Measurements on C18Br6 (Fdd2) at ambient pressure find a volume of 19.28 Å³/atom (150 K, diffraction). When orthorhombic C$_{18}$Br$_6$ in Fdd2, orthorhombic (under 4.5 GPa) is calculated with r2SCAN+D3(BJ), the volume is 15.8 Å³/atom.

As measured, unstrained CdGeP2 (I-42d) has a volume of 22.15 Å³/atom (diffraction). When chalcopyrite CdGeP2 in I-42d (+1.5% biaxial strain in the (001) plane) is calculated with r2SCAN, the volume is 22.7 Å³/atom.

When monoclinic Tl$_2$SnF$_2$Cl$_4$ in C2/m, monoclinic ((001) plane strained biaxially by +1%) is calculated with rev-vdW-DF2, the volume is 25.1 Å³/atom.

We ran SevenNet-l3i5 (machine-learned potential) on orthorhombic Ba$_4$GeTeIBr in Imma, orthorhombic (Imma chemical order, 100% hetero-pairs) and found that its volume is 43.7 Å³/atom.